Calculated properties

Q: What does PBEsol give for MgF2 [Fd-3m, no. 227]?
A: The density is 1.288 g/cm³, the mean distance to the nearest neighbour is 1.868 Å, the lattice constant a is 8.629 Å and the mean distance from the F site to its 2 nearest neighbours is 1.868 Å.
As measured, MgF2 (sellaite, P42/mnm) has a density of 3.15 g/cm³ (specific gravity).

Task: estimate the r2SCAN result for Zr4Ti3VAs4 [C2/m, no. 12].
Answer: density 6.822 g/cm³, mean distance to the nearest neighbour 2.692 Å, lattice constant a 5.336 Å, lattice constant b 14.69 Å, lattice constant c 5.336 Å and β of the conventional cell 90.37 °

Q: What does r2SCAN give for ordered Ag3AuTe1.5Se0.5 [R3, no. 146]?
A: The density is 8.411 g/cm³, the mean distance to the nearest neighbour is 2.697 Å, the lattice constant a is 7.647 Å, the lattice constant c is 17.58 Å, the mean distance from Se to its 7 nearest neighbours is 2.840 Å and the mean distance from Te to its 7 nearest neighbours is 2.901 Å.

Task: estimate the r2SCAN result for Zr3MoW2Si3 [Amm2, no. 38].
Answer: density 9.039 g/cm³, mean distance to the nearest neighbour 2.633 Å, lattice constant a 3.511 Å, lattice constant b 12.19 Å, lattice constant c 7.053 Å and mean distance from the W site to its 12 nearest neighbours 2.893 Å

Task: estimate the r2SCAN result for LuSbO4 [C2/m, no. 12].
Answer: density 6.764 g/cm³, mean distance to the nearest neighbour 1.968 Å, lattice constant a 13.44 Å, lattice constant b 3.969 Å, lattice constant c 6.946 Å and β of the conventional cell 107.0 °

Task: estimate the r2SCAN result for Pd2Pt2Ge [Pm].
Answer: density 14.09 g/cm³, mean distance to the nearest neighbour 2.487 Å, mean distance from Pd to its 2 nearest neighbours 2.490 Å and mean distance from Pt to its 2 nearest neighbours 2.493 Å

Task: estimate the HSE06 result for Ba3O2Se [P-3m1, no. 164].
Answer: density 5.695 g/cm³, mean distance to the nearest neighbour 2.889 Å, lattice constant a 4.134 Å, lattice constant c 10.30 Å and mean distance from the Se site to its 6 nearest neighbours 3.183 Å

Q: What does r2SCAN give for PtCo4Pd [P2/m, no. 10]?
A: The density is 11.94 g/cm³, the mean distance to the nearest neighbour is 2.475 Å, the lattice constant a is 4.548 Å, the lattice constant b is 2.629 Å, the lattice constant c is 6.249 Å and the β of the conventional cell is 90.01 °.

Task: estimate the r2SCAN result for Ti4IrCu3 [P4mm, no. 99].
Answer: density 8.259 g/cm³, mean distance to the nearest neighbour 2.577 Å, lattice constant a 4.388 Å, lattice constant c 5.998 Å and mean distance from the Ir site to its 14 nearest neighbours 2.808 Å

Q: What does rVV10 give for CrSBr [Pmmn]?
A: The density is 4.030 g/cm³, the mean distance to the nearest neighbour is 2.452 Å, the lattice constant a is 3.572 Å, the lattice constant b is 4.772 Å, the lattice constant c is 7.927 Å and the mean distance from the Cr site to its 6 nearest neighbours is 2.457 Å.
Measurements on CrSBr (Pmmn) find a density of 4.099 g/cm³ (single crystal, 294 K, X-ray density, single-crystal X-ray diffraction) and a = 3.507, b = 4.748, c = 7.934 Å (orthorhombic FeOCl-type, 160 K, Pmnm setting, neutron powder diffraction, on the paper's own axes).

Task: estimate the r2SCAN result for ordered TaAl1.5In0.5 [Fmmm, no. 69].
Answer: density 6.982 g/cm³, mean distance to the nearest neighbour 2.779 Å, lattice constant a 5.585 Å, lattice constant b 9.581 Å, lattice constant c 9.914 Å and mean distance from the In site to its 6 nearest neighbours 2.827 Å

Task: estimate the r2SCAN result for BaRhSi3 [I4mm, no. 107].
Answer: density 5.561 g/cm³, mean distance to the nearest neighbour 2.625 Å, lattice constant a 4.355 Å, lattice constant c 10.22 Å and mean distance from the Rh site to its 5 nearest neighbours 2.458 Å

Q: What does r2SCAN give for Hg3CdS2Se2 [Cmm2]?
A: The density is 7.045 g/cm³, the mean distance to the nearest neighbour is 2.588 Å, the lattice constant a is 8.537 Å, the lattice constant b is 8.545 Å, the lattice constant c is 6.049 Å and the mean distance from the Cd site to its 4 nearest neighbours is 2.602 Å.

Task: estimate the r2SCAN result for Hf4NbMo [Cmmm, no. 65].
Answer: density 12.31 g/cm³, mean distance to the nearest neighbour 2.845 Å, lattice constant a 4.887 Å, lattice constant b 14.86 Å, lattice constant c 3.354 Å and mean distance from Hf to its 12 nearest neighbours 3.120 Å

Q: What does r2SCAN give for PVO4 [I41/amd, no. 141]?
A: The density is 4.122 g/cm³, the mean distance to the nearest neighbour is 1.625 Å, the lattice constant a is 6.391 Å, the lattice constant c is 5.756 Å and the mean distance from the P site to its 8 nearest neighbours is 2.279 Å.

Q: What does r2SCAN give for Hf2As3S [P4mm, no. 99]?
A: The density is 9.185 g/cm³, the mean distance to the nearest neighbour is 2.727 Å, the lattice constant a is 3.751 Å, the lattice constant c is 7.888 Å and the mean distance from the Hf site to its 9 nearest neighbours is 2.809 Å.

Q: What does r2SCAN give for Cu2O [Fd-3m, no. 227]?
A: The density is 3.237 g/cm³, the mean distance to the nearest neighbour is 1.813 Å, the lattice constant a is 8.374 Å and the shortest distance from Cu to another atom is 1.813 Å.
Measurements on Cu2O (cuprite, Pn-3m) find a density of 6.14 g/cm³ (298 K, specific gravity).

Q: What does r2SCAN give for Cu2SiSe3 [Imm2, no. 44]?
A: The density is 5.239 g/cm³, the mean distance to the nearest neighbour is 2.327 Å, the lattice constant a is 3.888 Å, the lattice constant b is 11.55 Å, the lattice constant c is 5.535 Å and the mean distance from the Se site to its 4 nearest neighbours is 2.380 Å.
Experimentally, Cu2SiSe3 (β, monoclinic, Cc) has a density of 5.237 g/cm³ (X-ray density).

Q: What does PBEsol give for Ag4Zr2Se3S3 [Cm]?
A: The density is 6.028 g/cm³, the mean distance to the nearest neighbour is 2.483 Å, the lattice constant a is 19.32 Å, the lattice constant b is 3.871 Å, the lattice constant c is 6.976 Å and the β of the conventional cell is 90.07 °.

Q: What does PBEsol give for BaAl2O4 [C2, no. 5]?
A: The density is 4.104 g/cm³, the mean distance to the nearest neighbour is 1.905 Å, the lattice constant a is 8.979 Å, the lattice constant b is 5.184 Å, the lattice constant c is 8.875 Å and the β of the conventional cell is 90.21 °.
Experiment gives BaAl2O4 (P63) a density of 3.99 g/cm³.

Q: What does r2SCAN give for BaAl2AgSi [I4mm]?
A: The density is 4.887 g/cm³, the mean distance to the nearest neighbour is 2.791 Å, the lattice constant a is 4.376 Å, the lattice constant c is 11.61 Å and the mean distance from the Al site to its 4 nearest neighbours is 2.662 Å.

Q: What does r2SCAN give for Cu2AlTlSe4 [I-4, no. 82]?
A: The density is 5.932 g/cm³, the mean distance to the nearest neighbour is 2.451 Å, the lattice constant a is 5.735 Å, the lattice constant c is 11.48 Å and the mean distance from the Tl site to its 4 nearest neighbours is 2.696 Å.

Q: What does rVV10 give for Sn2ZrF8 [C2/m, no. 12]?
A: The density is 4.231 g/cm³, the mean distance to the nearest neighbour is 2.101 Å, the lattice constant a is 10.37 Å, the lattice constant b is 7.701 Å, the lattice constant c is 4.974 Å and the β of the conventional cell is 108.3 °.

Q: What does r2SCAN give for Na2Cu2ZrSe4 [C2/m, no. 12]?
A: The density is 5.111 g/cm³, the mean distance to the nearest neighbour is 2.579 Å, the lattice constant a is 14.23 Å, the lattice constant b is 3.875 Å, the lattice constant c is 7.385 Å and the β of the conventional cell is 112.2 °.

Q: What does r2SCAN give for ordered Cd0.6Zn0.4Te [I-4m2, no. 119]?
A: The density is 5.655 g/cm³, the mean distance to the nearest neighbour is 2.735 Å, the lattice constant a is 4.500 Å, the lattice constant c is 32.08 Å and the mean distance from the Cd site to its 4 nearest neighbours is 2.824 Å.

Q: What does r2SCAN give for Ruddlesden-Popper Ba2PbO4 [I4/mmm]?
A: The density is 7.293 g/cm³, the mean distance to the nearest neighbour is 2.275 Å, the lattice constant a is 4.328 Å, the lattice constant c is 13.27 Å and the mean distance from the Pb site to its 6 nearest neighbours is 2.162 Å.
In experiments on it, the density is 7.34 g/cm³ (tetragonal) and a = 4.305, c = 13.273 Å (K2MgF4 type).

Task: estimate the PBEsol result for ScCuMnGe2 [I-4m2, no. 119].
Answer: density 6.604 g/cm³, mean distance to the nearest neighbour 2.509 Å, lattice constant a 3.833 Å, lattice constant c 10.57 Å and mean distance from the Sc site to its 16 nearest neighbours 3.115 Å

Task: estimate the HSE06 result for Sr2LaSbO6 [C2/m, no. 12].
Answer: density 5.848 g/cm³, mean distance to the nearest neighbour 2.136 Å, lattice constant a 10.20 Å, lattice constant b 5.968 Å, lattice constant c 5.997 Å and β of the conventional cell 124.1 °
Experiment gives Sr2LaSbO6 (cubic, Fm-3m) a density of 5.91 g/cm³.

Q: What does PBEsol give for LuSeF [Cmcm, no. 63]?
A: The density is 7.501 g/cm³, the mean distance to the nearest neighbour is 2.395 Å, the lattice constant a is 5.455 Å, the lattice constant b is 11.12 Å, the lattice constant c is 3.983 Å and the mean distance from the Lu site to its 3 nearest neighbours is 2.248 Å.

Q: What does r2SCAN give for ordered Si0.5Ge0.5C [Ama2, no. 40]?
A: The density is 3.658 g/cm³, the mean distance to the nearest neighbour is 1.727 Å, the lattice constant a is 2.657 Å, the lattice constant b is 10.14 Å, the lattice constant c is 8.405 Å and the mean distance from Si to its nearest neighbour is 1.945 Å.

Task: estimate the r2SCAN result for Hf2V2CN3 [Cmmm, no. 65].
Answer: density 10.11 g/cm³, mean distance to the nearest neighbour 2.108 Å, lattice constant a 6.195 Å, lattice constant b 8.745 Å, lattice constant c 3.109 Å and mean distance from the Hf site to its 6 nearest neighbours 2.193 Å

Q: What does r2SCAN give for ordered Mg0.5Cd0.5Se [P21/m, no. 11]?
A: The density is 4.956 g/cm³, the mean distance to the nearest neighbour is 2.588 Å, the lattice constant a is 4.033 Å, the lattice constant b is 6.845 Å, the lattice constant c is 7.153 Å and the β of the conventional cell is 90.21 °.